First-principles data

Task: estimate the mBEEF result for CaNbO3 [Pnma].
Answer: density of states within about 0.4 eV of the Fermi level 0.352 states/eV per atom

Q: What does r²SCAN+D3(BJ) give for AgGeSeS₂ [C2/m]?
A: The volume is 23.0 Å³/atom.

Task: estimate the PET-OMat-S (machine-learned potential) result for MgNi5 [Cmmm].
Answer: bulk modulus 155 GPa

Q: What does PBEsol give for AuBi₂Sb [R3̄m]?
A: The bulk modulus is 70 GPa.

Task: estimate the vdW-DF3-opt1 result for ordered W₀.₈Mo₀.₂GeSi [P1].
Answer: density of states within about 0.4 eV of the Fermi level 0.196 states/eV per atom

Q: What does HISS give for the (110) surface of HfZrBi [I4mm] (7.9 Å film)?
A: The calculated band gap is 0.00 eV.

Q: What does HSEsol give for the (101̄0) facet of CoAlF₆ [R3̄] (4.3 Å film) (remark: doubtful: this k-mesh is coarse for a metal)?
A: The ionization energy is 11.27 eV.

Q: What does r2SCAN give for Ga3AlSbAs3 [Amm2]?
A: The energy of formation is -0.39 eV/atom.

Q: What does r²SCAN+rVV10 give for the (010) surface of Cs2AgCuO4 [Amm2] (10.4 Å film)?
A: The electron affinity is 2.55 eV.

Q: What does r²SCAN+SOC give for In-site Hg (Hg_{In}) in Y₄Zn₃In [R3̄m] (1 in 4)?
A: The density of states within about 0.4 eV of the Fermi level is 0.705 states/eV per atom.

Task: estimate the r²SCAN+rVV10 result for a neutral Te-on-Nb antisite in NbTe5 [Cmcm] (36-atom cell).
Answer: density of states within about 0.4 eV of the Fermi level 0.390 states/eV per atom

Task: estimate the HSEsol result for a sheet of HfNbSnS₆ [P312] (2 layers).
Answer: density of states within about 0.2 eV of the Fermi level 0.147 states/eV per atom

Task: estimate the optB88-vdW result for Li-site Al (Al_{Li}) (site 1 of 3) in Li₇TaO₆ [R3] (1 in 14).
Answer: net spin moment of the cell 2 μB and largest spin moment on one atom 1.222 μB

Task: estimate the HSE06+D3(BJ) result for a sheet of Ni₅SiSe₂ [I4/mmm] (1 layer) (remark: doubtful: it includes the strain energy of another functional's geometry).
Answer: energy of formation -0.33 eV/atom

Q: What does PBEsol+D3(BJ) give for the (010) surface of Cd4HgS4Se [Imm2] (6.3 Å film)?
A: The ionization energy is 5.46 eV.

Q: What does r2SCAN give for ZrTi₂Re₈Al [P3m1]?
A: The density is 14.43 g/cm³, the mean distance to the nearest neighbour is 2.678 Å, the lattice constant a is 5.175 Å, the lattice constant c is 8.452 Å, the mean distance from Ti to its 16 nearest neighbours is 3.055 Å and the mean distance from Zr to its 16 nearest neighbours is 3.078 Å.

Q: What does ωB97X give for the neutral Sr vacancy (V_{Sr}) in SrS₂ [C2/c] (24-atom cell) (remark: doubtful: the moment doesn't fit the electron count, so bands are partly filled on this k-mesh)?
A: The calculated widest gap near the Fermi level is 2.423 eV, the calculated gap between filled and empty levels is 0.000 eV, the net spin moment of the cell is 1 μB and the largest spin moment on one atom is 0.226 μB.
In experiments on SrS2 (C2/c), the band gap is 2.47 eV (nanostructure, diffuse reflectance).

Task: estimate the optB88-vdW result for Al-site Ru (Ru_{Al}) in Zr₃AlC₂ MAX phase (1 in 6).
Answer: density of states within about 0.4 eV of the Fermi level 0.369 states/eV per atom

Q: What does r2SCAN give for a neutral Fe-on-Cu antisite in FePt6Cu [Fm-3m] (32-atom cell) (remark: not the ground state)?
A: The mean outward shift of the defect site's first shell of neighbours is -0.007 Å and the largest shift of a host atom is 0.007 Å.

Task: estimate the PBEsol result for FrMnSb [P4/nmm].
Answer: largest spin moment on one atom 3.875 μB

Task: estimate the r²SCAN+rVV10 result for the neutral Sb vacancy (V_{Sb}) (site 2 of 3) in In₇As₂Sb₅ [C2/m] (42-atom cell, from the pure elements).
Answer: defect formation energy 0.44 eV

Q: What does r²SCAN+SOC give for neutral antisite Hf on the Zr sublattice (Hf_{Zr}) (site 1 of 2) in HfZr₂MoC₄ [R3m] (32-atom cell, from the pure elements) (remark: doubtful: the cells may differ in a second way, such as a distortion that only some of them made, so their differences needn't come from the stated change)?
A: The defect formation energy is -0.26 eV.

Q: What does HSE06 give for Si-site Ga (Ga_{Si}) (site 2 of 3) in VSiC₂ [P3m1] (1 in 12) (remark: doubtful: it includes the strain energy of another functional's geometry)?
A: The substitution energy is 1.31 eV.

Task: estimate the PBEsol result for Sr₂Au₃Ag [Cm].
Answer: density of states within about 0.2 eV of the Fermi level 0.311 states/eV per atom, shear modulus (Hill average) 21.72 GPa, Young's modulus (Hill average) 58.58 GPa, Poisson's ratio (Hill average) 0.349, longitudinal speed of sound in a polycrystal 3.039 km/s and transverse speed of sound in a polycrystal 1.465 km/s

Task: estimate the HSE03+SOC result for the (100) surface of MgPt2Al [I4/mmm] (4.1 Å film) (remark: doubtful: it includes the strain energy of another functional's geometry).
Answer: surface energy 1.42 J/m2

Task: estimate the PBEsol+D3(BJ) result for the (001) facet of Mg₄In₄Sn [I4/mmm] (6.6 Å film) (remark: doubtful).
Answer: density of states within about 0.2 eV of the Fermi level 0.522 states/eV per atom

Task: estimate the PBEsol+DMFT result for Mn-site Bi (Bi_{Mn}) in βII-Li₂MnSiO₄ (1 in 4).
Answer: largest lasting moment of a d shell in the paramagnet 4.847 μB and largest instantaneous moment of a d shell 4.863 μB

Task: estimate the r2SCAN result for O-site N (N_{O}) (next to 2 Hf and 1 Sn) in HfSnO₄ [Pmn2₁] (12.5% N) (remark: doubtful).
Answer: largest spin moment on one atom 0.588 μB

Q: What does BEEF-vdW give for a sheet of Ta₂NbMo₂S₁₀ [Cm] (1 layer)?
A: The work function is 6.17 eV.

Q: What does r²SCAN+rVV10 give for Zr₃Pd₂In [P4/mmm]?
A: The density of states within about 0.2 eV of the Fermi level is 0.796 states/eV per atom.

Task: estimate the rVV10 result for Se-site Sb (Sb_{Se}) (next to 3 Hf) in ordered Hf₀.₅Zr₀.₅SeTe [P3̄m1] (1 in 16).
Answer: density of states within about 0.4 eV of the Fermi level 0.255 states/eV per atom

Q: What does HSE06 give for the (100) surface of MgLaZnIn2 [I-4m2] (9.0 Å film) (remark: doubtful: it includes the strain energy of another functional's geometry)?
A: The surface energy is 1.02 J/m2.